Simulation summary

Crystal & Space group & System & measured & Theory & Remark & Electron effective mass m* [m_0] \\
\hline
trigonal C₂SiZr & #156 & - & - & GGA-PBE & - & 0.52 \\
orthorhombic GeMgO₂ & #36 & uniaxial strain ε = -0.75% along [010] & - & DFT-LDA & - & 0.39 \\
MgZn2O3 & Cm & +2.4% biaxial strain in the (100) plane & - & DFT-LDA & - & 0.22 \\
3C-silicon carbide & #216 & - & electron mass = 0.31 m_e (zincblende) & GFN1-xTB (tight binding) & - & 0.43 \\
orthorhombic AlB₂N₂P & #38 & - & - & r2SCAN+rVV10 & - & 0.39 \\
Ge4S2SeTe & Pm & - & - & rev-vdW-DF2 & doubtful & 0.30 \\
monoclinic O₇ScSi₂Y & #5 & with the lattice vectors of ScInSi₂O₇ & - & r²SCAN & - & 1.91 \\
Li2CaSiO4 & I-42m & at 10 GPa & - & GGA-PBE & - & 0.52 \\
trigonal HfO₈Sn₂Ti & #156 & +1.5% [0001] uniaxial strain, lateral dimensions fixed & - & GGA-PBE & doubtful & 2.48 \\
trigonal BeCd₂MgS₄ & #156 & - & - & GGA-PBEsol & - & 0.21 \\
monoclinic PtS₄Sn & #10 & +2% (001) biaxial strain & - & PBE+D3(BJ) & - & 0.56 \\
trigonal MoO₉W₂ & #164 & -1.2% (112̄0) biaxial strain & - & GGA-PBEsol & doubtful: the gap is so narrow that the bands may be inverted & 0.22 \\
GeSi5N8 & Pm & -3% biaxial strain in the (001) plane & - & GGA-PBEsol & - & 0.79 \\
ScBN2 & P3m1 & - & - & GGA-PBEsol & doubtful & 0.92 \\
orthorhombic Mg₂O₆TiZr & #25 & - & - & DFT-LDA & - & 0.49 \\
rhombohedral MgSe₂Zn & #166 & - & - & LAK & - & 0.24 \\
cubic NiSiTi & #216 & - & - & GGA-PBEsol & - & 0.86 \\
tetragonal GeHfO₈SiZr & #119 & +1.2% (001) biaxial strain & - & r²SCAN & - & 1.93 \\
monoclinic NbO₅Ta & #6 & +1.6% (001) biaxial strain & - & GGA-PBEsol & doubtful & 0.44 \\
orthorhombic MoO₆W & #65 & - & - & r²SCAN & - & 0.26 \\
monoclinic In₅N₆Sc & #8 & - & - & DFT-LDA & - & 0.08 \\
orthorhombic cadmium stannate & #74 & with the lattice vectors of Zn₂SnO₄ & Cd2SnO4 (alloy, Fd-3m): electron mass = 0.35 m_e (film, Drude fit of reflectance and transmittance) & DFT-LDA & - & 0.23 \\
anti-Ruddlesden-Popper Ca4Sb2O & I4/mmm & +1.6% biaxial strain in the (001) plane & - & GGA-PBE & - & 0.23 \\
tetragonal Ba₂CaO₉Ti₃ & #123 & - & - & GGA-PBE & - & 0.59 \\